Bi2AlFeO6 [R3], +3% uniaxial strain along [0001] | PBEsol (remark: not the ground state) | total magnetic moment per atom: 0.50 μB per atom
copper mercury carbide (Cu$_{3}$HgC) [No. 221], +1.2% biaxial strain in the (001) plane | MACE-MPA-0 (machine-learned potential) | volume: 13.0 Å^3/atom
A15 Nb3Si [Pm-3n] | SevenNet-l3i5 (machine-learned potential) | volume: 16.9 Å^3/atom; vs observed: Nb3Si (Pm-3m): volume 18.79 Å³/atom (diffraction)
SnGeSb2Se5 [R3m] | rev-vdW-DF2 (remark: doubtful) | density of states within about 0.2 eV of the Fermi energy: 0.105 states/eV per atom
Ag$_{6}$NAs [No. 187] | PET-OMat-S (machine-learned potential) | volume: 17.6 Å^3/atom
intermetallic Au$_{5}$Pd$_{3}$Sn$_{8}$ [No. 164] | r2SCAN | density of states within about 0.4 eV of the Fermi energy: 0.347 states/eV per atom
sodium gallium fluoride (Na$_{3}$GaF$_{6}$) [No. 225] | r2SCAN | volume: 12.9 Å^3/atom
lead tin oxide (PbSnO$_{3}$) [No. 38] | r2SCAN | volume: 13.8 Å^3/atom; vs observed: PbSnO3 (Fd-3m): volume 15.39 Å³/atom (diffraction)
gamma-TeO$_{2}$ [No. 19], -0.75% biaxial strain in the (001) plane | HSE06@PBE | calculated electronic band gap: 4.07 eV; vs observed: unstrained TeO2 (amorphous): optical gap 3.37 eV
strontium cadmium zinc arsenide (SrCdZnAs$_{2}$) [No. 156] | SevenNet-l3i5 (machine-learned potential) | lowest zone-centre optic mode frequency (negative when imaginary): 58.75 cm⁻¹
rock-salt GaAs | PBE+D3(BJ) | volume: 18.8 Å^3/atom; vs observed: GaAs (F-43m): volume 22.59 Å³/atom (diffraction)
cadmium zinc telluride (CdZn$_{2}$Te$_{3}$) [No. 119] | PBE | lowest zone-centre optic mode frequency (negative when imaginary): 40.15 cm⁻¹
Ge$_{3}$C [No. 156] | LAK | volume: 18.1 Å^3/atom
PbSiO$_{3}$ [No. 221], -1.6% biaxial strain in the (111) plane | PBE (remark: without LO-TO splitting) | highest phonon wavenumber at q = 0 (without LO–TO splitting): 573 cm⁻¹
GeSi$_{4}$C [No. 156], -2% biaxial strain in the (0001) plane | PBEsol | strain along the (0001) plane normal: 1.002 %
potassium lanthanum titanium oxide (KLaTi$_{2}$O$_{6}$) [No. 25], +1.8% shear strain between [001] and [010] | PET-MAD-S 1.6 (machine-learned potential) | elastic strain energy: 1.242 meV atom⁻¹ | stress in shear: 1.829 GPa